Calculated properties

compound; symmetry; case; method; remark; result; measured
cubic CoFePb2O6; Fm-3m; at 8 GPa; LDA; -; magnetic moment per atom 0.4 μB/atom; -
tetragonal ZnCd2Pt; P4/mmm; +1% [001] uniaxial strain; PBEsol; doubtful; "strain-induced change in total energy 0.268 meV/atom; uniaxial stress (tension positive) 0.851 GPa"; -
hexagonal CaKCO3F; P-6m2; +2% (0001) biaxial strain; r2SCAN; -; "strain-induced change in total energy 3.792 meV/atom; mean biaxial stress (tension positive) 2.402 GPa"; -
monoclinic TiW3Si5; Cm; -; SevenNet-l3i5 (machine-learned potential); without LO-TO splitting; highest-frequency Γ mode without LO–TO splitting 441 cm⁻¹; -
monoclinic ordered Sn0.25Ge0.375Si0.375; Pm; +1.2% (001) biaxial strain; GFN1-xTB (tight binding); -; V/N 26 Å^3/atom; -
monoclinic ordered Ta0.75Nb0.25As0.75P0.25; C2; -; PET-MAD-S 1.6+D3(BJ) (machine-learned potential); -; V/N 17 Å^3/atom; -
tetragonal Si5C3Ge2; I-4m2; +3.6% [001] uniaxial strain; PBEsol; -; V/N 14 Å^3/atom; -
cubic FeBa2TeO6; Fm-3m; -; revPBE; doubtful; "density of states N(E) averaged over approximately EF ± 0.2 eV 0.065 states/eV per atom; spin polarisation in the vicinity of the Fermi level -48.13 %"; -
wurtzite AlN; P63mc; +0.8% biaxial strain in the (11-20) plane; PET-OMat-S (machine-learned potential); -; lowest zone-center optical phonon frequency (negative if imaginary) 232.2 cm⁻¹; -
MoW2S5Se; -; two-dimensional structure; LDA; doubtful; electron affinity 4.1 eV; -
orthorhombic tin monosulfide; Pnma; -1.6% (010) biaxial strain; PBE; -; calculated lowest direct bandgap 0.675 eV; unstrained SnS (alpha-SnS, orthorhombic Pnma): smallest direct gap = 1.3 eV (single crystal, 300 K, spectroscopic ellipsometry)
monoclinic NbMn3Ag2O8; C2/m; -; PBE+U; -; magnetic moment per atom 0.3 μB/atom; -
tetragonal ordered In0.75Ga0.25Te; I422; -; LDA; -; formation energy per atom -0.2 eV per atom; -
NbOBrI; -; two-dimensional structure, under an in-plane biaxial strain of +3%; PBE; -; "strain-induced change in total energy 12.64 meV/atom; average in-plane stress (tensile positive) 1.789 N/m"; -
cubic cobalt monogermanide; -; -; SevenNet-0 (machine-learned potential); -; incompressibility 163 GPa; -
hexagonal LiRb5Se3; P-62m; at 2 GPa; PBE; -; calculated energy gap 1.4 eV; -